Computed values

When Y$_{2}$Au$_{3}$Si$_{2}$ [#12] is calculated with r²SCAN, the volume per atom is 19 A^3/atom.
When Hf2CoSb [P21/m] is calculated with r²SCAN, the volume per atom is 19 A^3/atom.
When RhRuNbO$_{6}$ [#163] is calculated with r²SCAN, the volume per atom is 11 A^3/atom.
When Ba$_{4}$ZrOs$_{3}$O$_{12}$ [#166] is calculated with r²SCAN, the volume per atom is 14 A^3/atom.
We ran r²SCAN on LaCu$_{5}$Ga$_{2}$ [#71] and found that its volume per atom is 16 A^3/atom.
We ran r²SCAN on MoRh$_{4}$Zn$_{3}$ [#123] and found that its volume per atom is 14 A^3/atom.
We ran r²SCAN on Ca$_{6}$Pd$_{2}$Ag [#71] and found that its volume per atom is 29 A^3/atom.
When magnesium niobate [#14] is calculated with r²SCAN, the volume per atom is 12 A^3/atom. In the lab, MgNb2O6 (Pbcn) shows a volume of 11.31 Å³/atom (diffraction).
When Ag$_{2}$CuTeSe$_{4}$ [#82] is calculated with r2SCAN+rVV10, the volume per atom is 26 A^3/atom.
When Na$_{2}$LaBiO$_{4}$ [#10] is calculated with r²SCAN, the volume per atom is 16 A^3/atom.
When CaAgTl [#187] is calculated with r²SCAN, the volume per atom is 25 A^3/atom.
We ran r2SCAN+rVV10 on Ba$_{6}$BiSb$_{2}$Br$_{3}$ [#12] and found that its volume per atom is 42 A^3/atom.
We ran r²SCAN on Ti$_{3}$VZn$_{2}$ [#65] and found that its volume per atom is 16 A^3/atom.
When Pb$_{3}$CuGe$_{5}$O$_{14}$ [#15] is calculated with r2SCAN+U, the volume per atom is 14 A^3/atom.
We ran r²SCAN on PtAg$_{5}$ [#123] and found that its volume per atom is 17 A^3/atom.
When monoclinic Lu2CuB4O10 [P21/c] is calculated with r²SCAN, the volume per atom is 9 A^3/atom. As measured, it has a volume of 8.85 Å³/atom (diffraction).